Computed values

Compound & Symmetry & System & Functional & Remark & Result & lab value \\
\hline
tetragonal Ga$_3$Co & No. 136 & - & vdW-DF2 & - & spin magnetic moment of Co 0.00 μB & - \\
cobalt triantimonide skutterudite & - & - & r2SCAN0 & - & bulk modulus B 95 GPa & bulk modulus = 84 GPa (skutterudite) \\
orthorhombic gadolinium monosilicide (GdSi) & No. 62 & - & BEEF-vdW & - & spin magnetic moment of Gd 7.04 μB & - \\
ZrSiS & P4/nmm & - & vdW-DF2 & - & polycrystalline shear modulus G 70.3 GPa; E$_{iso}$ 172 GPa; orientation-averaged Poisson's ratio 0.221; elastic tensor component C$_{11}$ 217 GPa; elastic tensor component C$_{12}$ 49.2 GPa; elastic tensor component C$_{13}$ 69.7 GPa & - \\
triclinic Ba$_6$Al$_4$B$_{14}$O$_{33}$ & No. 2 & - & DFT (PBE) & - & a-axis lattice constant 7.102 Å; b 14.092 Å; lattice constant c 14.860 Å; lattice angle α 86.84 °; angle between the a and c axes 89.01 °; γ 84.03 ° & - \\
chalcopyrite copper indium sulfide & No. 122 & - & RPBE & - & theoretical band gap E$_g$ 0.00 eV & band gap = 1.53 eV (bulk) \\
LaVO4 & P21/c & - & vdW-DF3-opt2 & - & a-axis lattice constant 6.708 Å; b 7.274 Å; lattice constant c 8.374 Å; angle between the a and c axes 125.78 ° & b = 7.281, c = 6.722 Å (monoclinic (monazite type), powder, P21/n setting, XRD reference data, on the paper's own axes) \\
monoclinic V$_2$NaO$_4$ & No. 15 & - & LAK & - & theoretical band gap E$_g$ 0.30 eV & - \\
CdCl2-type cobalt chloride & No. 166 & - & LAK & - & theoretical min. direct gap 1.85 eV & optical gap = 3.35 eV (single crystal, charge-transfer absorption edge) \\
cubic rubidium borohydride & No. 216 & - & B3LYP & - & a-axis lattice constant 7.082 Å & - \\
chalcopyrite cadmium tin arsenide & No. 122 & - & HSE06, corrected for spin-orbit coupling & - & ΔH$_f$ -0.19 eV per atom & formation enthalpy = -60.7 kJ/mol, or -0.157 eV/atom \\
hexagonal Bi$_2$Ge$_3$O$_9$ & No. 176 & - & HSE06+D3, on the crystal relaxed again in that & - & elastic tensor component C$_{33}$ 81.1 GPa; elastic tensor component C$_{44}$ 31.5 GPa; elastic tensor component C$_{66}$ 48.8 GPa & - \\
CoB & Pnma & - & PBE+D3 & - & magnetic moment per atom 0.00 μB per atom & - \\
rock-salt CsH & Fm-3m & - & AM05 & - & polycrystalline shear modulus G 6.89 GPa; E$_{iso}$ 16.3 GPa; orientation-averaged Poisson's ratio 0.183; elastic tensor component C$_{11}$ 20.4 GPa; elastic tensor component C$_{12}$ 2.7 GPa; elastic tensor component C$_{13}$ 2.7 GPa & - \\
monoclinic gallium(III) selenide & - & geometry: r2SCAN & G₀W₀@r2SCAN & - & theoretical band gap E$_g$ 2.45 eV & band gap = 1.98 eV (β, 300 K, electrical) \\
cubic europium titanate & - & geometry: r2SCAN & HISS & - & theoretical band gap E$_g$ 1.15 eV & - \\
TlAsS2 & P21/c & - & r2SCANh & - & a-axis lattice constant 6.221 Å; b 11.459 Å; lattice constant c 12.623 Å; angle between the a and c axes 104.76 ° & - \\
antifluorite lithium sulfide & - & - & r2SCANh & - & average volume per atom 15.3 Å^3/atom & volume = 15.62 Å³/atom (diffraction) \\
hexagonal perovskite Ta$_4$Ba$_5$O$_{15}$ & - & geometry: r2SCAN & HSE06 hybrid DFT & - & theoretical band gap E$_g$ 4.55 eV & band gap = 3.98 eV (powder, UV-vis diffuse reflectance) \\
tetragonal barium molybdate & - & - & HSE06 hybrid DFT & - & ε$_∞$ 3.21 & - \\
marcasite ruthenium diphosphide & - & - & DFT (PBEsol) & - & a-axis lattice constant 5.104 Å; lattice constant c 2.861 Å & a = 5.117, b = 5.891, c = 2.871 Å (diffraction, on the paper's own axes) \\
rhombohedral titanium trifluoride & No. 167 & - & rVV10 & - & ΔH$_f$ -3.47 eV per atom & formation enthalpy = -1435.5 kJ/mol (298.15 K) \\
CoGa2O4 & Imma & on the r2SCAN+U structure & PBEsol with its own U and V & - & theoretical band gap E$_g$ 1.61 eV & CoGa2O4 (Fd-3m): optical gap = 3.55 eV (single crystal, melt-grown bulk, ellipsometry) \\
monoclinic strontium gallate (SrGa$_2$O$_4$) & No. 14 & - & r2SCAN meta-GGA & of the electrons alone, at long wavelengths & index of refraction 1.78; optical birefringence 0.0388 & - \\
manganese aluminate spinel & No. 227 & - & PBE0 & - & average volume per atom 9.8 Å^3/atom & - \\
rocksalt tin telluride & No. 225 & - & r2SCAN+rVV10 & - & bulk modulus B 47 GPa & bulk modulus = 37.8 GPa (isotropic average of measured elastic constants) \\
hexagonal Sn$_5$Ba & No. 191 & - & r2SCAN+rVV10 & - & a-axis lattice constant 5.365 Å; lattice constant c 7.151 Å & a = 5.368, c = 7.097 Å (hexagonal, AlB2-derived variant, 300 K, powder x-ray diffraction with Si internal standard) \\
tetragonal potassium bifluoride & - & - & MS2 & - & ΔH$_f$ -2.18 eV per atom & formation enthalpy = -219.98 kcal/mol (298 K) \\
triclinic barium zinc pyrophosphate (BaZnP$_2$O$_7$) & No. 2 & - & HSEsol & - & a-axis lattice constant 5.272 Å; b 7.342 Å; lattice constant c 7.522 Å; lattice angle α 102.58 °; angle between the a and c axes 92.73 °; γ 94.27 ° & - \\
rhombohedral antimony arsenide (SbAs) & No. 160 & - & vdW-DF2 & - & a-axis lattice constant 4.163 Å; lattice constant c 13.167 Å & a = 4.066, c = 10.889 Å (single crystal, 295 K, single-crystal X-ray diffraction) \\
BaFe12O19 & P63/mmc & - & PBE+D3 & D3 may have made this false & theoretical band gap E$_g$ 0.00 eV & - \\
Heusler SnVNi$_2$ & - & - & DFT-LDA & - & average volume per atom 12.8 Å^3/atom & volume = 13.74 Å³/atom (diffraction) \\